HSE06 predicts that Te substituting for Se in cubic Na3PSe4 [I-43m] (1 in 16) has a calculated widest band gap in the vicinity of the Fermi level of 2.020 eV and a calculated gap between the highest occupied and lowest unoccupied levels of 2.020 eV.
HSE06 predicts that neutral V_P in Fr₂AsP₂ [Fmmm, no. 69] (30-atom supercell) has a calculated widest band gap in the vicinity of the Fermi level of 0.615 eV, a calculated gap between the highest occupied and lowest unoccupied levels of 0.615 eV, a total magnetic moment per cell of 1 Bohr magnetons and a maximum local spin moment of 0.230 Bohr magnetons.
HSE06 gives neutral V_Sr in SrPb₂SnTe₄ [P4/mmm, no. 123] (32-atom supercell) a calculated widest band gap in the vicinity of the Fermi level of 0.820 eV and a calculated gap between the highest occupied and lowest unoccupied levels of 0.000 eV.
vdW-DF-cx gives Na₂TlPO₄ [I-42m, no. 121] a calculated widest band gap in the vicinity of the Fermi level of 3.562 eV and a calculated gap between the highest occupied and lowest unoccupied levels of 3.562 eV.
In experiments on undoped SiC (15R, R3m), the band gap is 3.0 eV (indirect). HSE06 predicts that Mo_Si (site 5 of 5) in 15R-carborundum (5% Mo doping) (remark: doubtful) has a calculated widest band gap in the vicinity of the Fermi level of 0.965 eV.
B3LYP predicts that neutral V_Al in Sc₃InAl₂N₆ [P2/m, no. 10] (24-atom supercell) (remark: doubtful: the cell, or its vacuum, may be too small for this result) has a calculated widest band gap in the vicinity of the Fermi level of 1.274 eV, a total magnetic moment per cell of 1 Bohr magnetons and a maximum local spin moment of 0.291 Bohr magnetons.
r2SCAN predicts that TaPO₅ [P4/nmm, no. 129] has a calculated widest band gap in the vicinity of the Fermi level of 4.408 eV and a calculated gap between the highest occupied and lowest unoccupied levels of 4.408 eV.
HLE17 gives K₂YSbSe₄ [P2/m, no. 10] (remark: doubtful: the cell's symmetry or starting geometry may have kept it from a lower structure) a calculated widest band gap in the vicinity of the Fermi level of 1.836 eV and a calculated gap between the highest occupied and lowest unoccupied levels of 1.836 eV.
Experiment gives CuSiO3 (dehydrated dioptase, R-3) a band gap of 3.52 eV (powder, 300 K, UV-VIS reflectance). LC-ωPBE predicts that CuSiO3 [Pmma] (remark: not the ground state; doubtful) has a calculated widest band gap in the vicinity of the Fermi level of 8.994 eV.
HSE06 predicts that Ge2Sb4SeTe7 [Pm] has a calculated widest band gap in the vicinity of the Fermi level of 0.379 eV and a calculated gap between the highest occupied and lowest unoccupied levels of 0.379 eV.
HSE06 gives S_O (site 6 of 6) in SrO₆Br₂ [Cc, no. 9] (1 out of 24) a calculated widest band gap in the vicinity of the Fermi level of 4.522 eV and a calculated gap between the highest occupied and lowest unoccupied levels of 4.522 eV.
HSE06 predicts that Mg₃Cd₂ZnS₆ [P3m1, no. 156] has a calculated widest band gap in the vicinity of the Fermi level of 2.832 eV and a calculated gap between the highest occupied and lowest unoccupied levels of 2.832 eV.
r2SCAN gives Cd_Sc (site 1 of 2) in MgSc₂SnN₄ [Pmm2, no. 25] (1 out of 8) (remark: doubtful: the moment doesn't fit the electron count, so bands are partly filled on this k-mesh) a calculated widest band gap in the vicinity of the Fermi level of 0.932 eV and a calculated gap between the highest occupied and lowest unoccupied levels of 0.000 eV.
HSE06 gives neutral V_Ag in Ag₂PdO₂ [C2/m, no. 12] (35-atom supercell) (remark: doubtful: the k-mesh, or the interpolation on it, may be too coarse) a calculated widest band gap in the vicinity of the Fermi level of 1.466 eV.
r2SCAN+rVV10 predicts that Ba₄OBr₆ [P6₃mc, no. 186] has a calculated widest band gap in the vicinity of the Fermi level of 4.939 eV and a calculated gap between the highest occupied and lowest unoccupied levels of 4.939 eV.
PBEsol gives BeZn₈Te₉ [Cm, no. 8] (closely spaced dopants) a calculated widest band gap in the vicinity of the Fermi level of 1.490 eV and a calculated gap between the highest occupied and lowest unoccupied levels of 1.490 eV.